Computed values

Crystal, Symmetry, Case, Theory, Result, measured
CsPd5AuI2, P4/mmm, -, DFT (r2SCAN), net spin moment 0.00 Bohr magnetons per atom, -
YInS2, R-3m, -, optB86b-vdW, calculated density 4.41 g/cc; energy relative to competing phases 27 meV/atom, -
Tl4Ta2Se11, P-1, -, hybrid DFT (HSE06), computed Eg 1.63 eV, -
Pd2InSe3, P-3m1, -, r2SCAN+rVV10, calculated density 7.55 g/cc; energy relative to competing phases 38 meV/atom; cohesive energy 3.73 eV atom⁻¹; density of states at the Fermi energy 0.39 per eV per atom, -
YScCl3, C2/m, -, r2SCAN+rVV10, ΔEf -2.17 eV atom⁻¹, -
spinel ZnCr2Se4, -, -, hybrid DFT (HSE06), computed Eg 1.14 eV, "band gap 1.28 eV (cubic normal spinel, single crystal, 300 K, optical)"
Cu3Ge4As7, C2, -, DFT (r2SCAN), net spin moment 0.00 Bohr magnetons per atom, -
Li2As, P-62c, -, DFT (r2SCAN), ΔEf -0.74 eV atom⁻¹, -
Sc2NiSb2, P-4m2, "temperature: 300, grain: 50", "Boltzmann equation in PET-OMat, on a structure that the potential relaxed and DFT didn't", "direction-averaged lattice thermal conductivity at 300 K from the phonon BTE with a machine-learning interatomic potential 7.37 W/mK; κph at 300 K along the most thermally conductive direction, from the BTE using a machine learning potential (MLP) 7.67 W/mK; MLIP-BTE phonon thermal conductivity at 300 K, minimised over all directions 6.78 W/mK; max-to-min anisotropy ratio of the phonon thermal conductivity at 300 K from BTE calculations with a machine-learned force field 1.13; isotopically pure mean κL at 300 K (MLIP, BTE) 7.43 W/mK; average phonon broadening relative to mode frequency at 300 K from the BTE with a machine-learning force field 1.0 %", -
BaAl2TeBr6, P1, -, r2SCAN+rVV10, ΔEf -1.51 eV atom⁻¹, -
Pb3Se2Br2, R-3m, -, DFT (r2SCAN), electron effective mass 0.30 m0, -
CaSn2F6, Fmm2, -, r2SCAN+rVV10, average volume per atom 15.7 Å^3/atom, CaSn2F6 (P-1): volume 16.73 Å³/atom (diffraction)
SrBrCl, P4/nmm, -, DFT (r2SCAN), static εr 16.0, -
NiSiP2, I-42d, -, DFT (r2SCAN), average volume per atom 16.8 Å^3/atom, -
Cu2HgSiSe4, Pmn21, -, DFT (r2SCAN), computed lowest direct bandgap 0.30 eV, -
KPaO3, Pnma, -, hybrid DFT (HSE06), computed lowest direct bandgap 5.02 eV, -